DFT results

As measured, SiO2 (C2221) has a volume of 15.08 Å³/atom (diffraction). When orthorhombic tridymite (SiO2) (space group C222_1) is calculated with Tersoff (force field), the average volume per atom is 15.7 Å³ per atom.
When Sr2FePtO6 (space group P4/mmm) is calculated with PBE+U, the DOS within ~0.4 eV of EF is 0.435 states/eV per atom, the spin polarization around the Fermi energy is -11.67 % and the maximum local spin moment is 3.956 μ_B.
We ran r2SCAN meta-GGA on Zn substituting for Ni (next to 8 Fe and 4 Pt) in Fe4CoPtNi2 (space group P4/mmm) (1 in 8) and found that its DOS within ~0.4 eV of EF is 0.697 states/eV per atom, its spin polarization around the Fermi energy is -61.08 %, its total spin magnetic moment of the cell is 57.78 μ_B and its maximum local spin moment is 2.955 μ_B.
We ran SevenNet-0+D3(BJ) (machine-learned potential) on a (010) slab of orthorhombic ZrGeO4 (space group Cmmm) (10.1 Å film) and found that its surface formation energy is 1.38 J/m².
We ran DFT (PBE) on a neutral copper interstitial defect in trigonal Al4Se3S (space group P3m1) (32-atom cell, from the pure elements) (remark: doubtful: it includes the strain energy of another functional's geometry) and found that its ΔEf is 1.02 eV.
Experiment gives Ta2PdS6 (C2/m) a volume of 19.25 Å³/atom (diffraction). When Ta2PdS6 (space group C2/m) is calculated with rev-vdW-DF2, the average volume per atom is 19.2 Å³ per atom.
In experiments on TiAu4 (I4/m), a = 6.485, c = 4.002 Å (tI10). When TiAu4 (space group I4/m) is calculated with DFT (PBEsol), the lattice parameter along the a axis is 6.500 angstrom and the length of lattice vector c is 3.959 angstrom.
We ran MACE-MPA-0 (machine-learned potential) on magnesium at the titanium position (site 2 of 2) in orthorhombic HfTi3Si8 (space group C222) (1 in 6) and found that its ΔE_sub is 2.50 eV.
When monoclinic Zn4CdS4Se (space group Cm) is calculated with Stillinger-Weber (force field), the G_Hill is 31.46 GPa, the Young's modulus (Voigt–Reuss–Hill average) is 82.84 GPa, the maximum zone-centre vibrational frequency of the computational cell is 456.1 1/cm, the alloy formation enthalpy from the Imm2 parent compounds Cd5S4Se and Zn5S4Se is 12.80 meV/atom, the Poisson's ratio (Voigt–Reuss–Hill average) is 0.317 and the longitudinal wave velocity of the polycrystalline aggregate is 5.105 km/s.
When rhombohedral TiAl3O6 (space group R3) is calculated with LDA (VWN), the DOS within ~0.4 eV of EF is 0.354 states/eV per atom, the spin polarization around the Fermi energy is 95.60 % and the maximum local spin moment is 0.766 μ_B.
We ran DFT (PBE) on orthorhombic TaTiSi2 (space group Pmmm) and found that its DOS within ~0.4 eV of EF is 0.535 states/eV per atom and its alloy formation enthalpy from the Cmmm parent compounds TiSi and TaSi is -1.371 meV/atom.
When the (110) surface of B2 ScRh (space group Pm-3m) (9.0 Å film) is calculated with rVV10, the E_vac − EF is 4.30 eV.
We ran SevenNet-0 (machine-learned potential) on monoclinic HfZrTiGeO8 (space group P2) and found that its average volume per atom is 12.9 Å³ per atom.
We ran PET-OMat-S+D3(BJ) (machine-learned potential) on trigonal Sr2H3I (space group P-3m1) and found that its average volume per atom is 19.1 Å³ per atom.
We ran WC on a (0001) film of LiHg3 (about 7 Å thick, with Au for the outermost Hg) and found that its DOS within ~0.2 eV of EF is 0.350 states/eV per atom.
When the (010) surface of WGeSi (space group Cm) (6.9 Å film) is calculated with DFT (PBEsol), the E_vac − EF is 4.42 eV.
We ran DFT (PBEsol) on tetragonal ThCo2As2 (space group P4/nmm) and found that its DOS within ~0.2 eV of EF is 0.415 states/eV per atom, its spin polarization around the Fermi energy is 6.01 % and its maximum local spin moment is 0.728 μ_B.
We ran DFT (PBE) on a (010) slab of monoclinic IrPtGeSi (space group P2_1/m) (5.5 Å film) and found that its DOS within ~0.2 eV of EF is 0.498 states/eV per atom.
As measured, YMn6Sn4Ge2 (P6/mmm) has an ordered moment of 2.19 μB (hexagonal, Ge on 2c, single crystal, for Mn, 1.5 K, single-crystal neutron diffraction). We ran DFT (PBEsol) on hexagonal YMn6Sn4Ge2 (space group P6/mmm) and found that its DOS within ~0.4 eV of EF is 0.583 states/eV per atom, its spin polarization around the Fermi energy is -10.04 % and its maximum local spin moment is 2.147 μ_B.
When orthorhombic Zn3PbSn2As5P (space group I2_12_12_1) is calculated with DFT (PBEsol) (remark: doubtful: it includes the strain energy of another functional's geometry), the alloy formation enthalpy from the P-4m2 parent compounds Zn3PbSn2P6 and Zn3PbSn2As6 is 0.593 meV/atom.
We ran DFT (PBE) on Nb substituting for Ta in a sheet of TaWS4 (1 in 6) and found that its DOS within ~0.4 eV of EF is 0.388 states/eV per atom.
When the (001) surface of RhSn (space group P213) (7.6 Å film) is calculated with optB88-vdW, the E_vac − EF is 4.64 eV.
In experiments on Li2SrNb2O7 (Cmcm), the volume is 11.74 Å³/atom (diffraction). When Ruddlesden–Popper Li2SrNb2O7 (space group Cmcm) is calculated with DFT (PBEsol), the average volume per atom is 11.6 Å³ per atom.
We ran PBE+D3(BJ) on antimony at the tungsten position (next to 3 S and 3 Se) in trigonal WMoSSe3 (space group P3m1) (1 in 6) and found that its lattice parameter along the a axis is 3.299 angstrom, its length of lattice vector c is 25.04 angstrom, its average nearest-neighbor distance at the 6-coordinate dopant site is 2.673 angstrom and its ΔV_atom/V_atom is 2.598 %.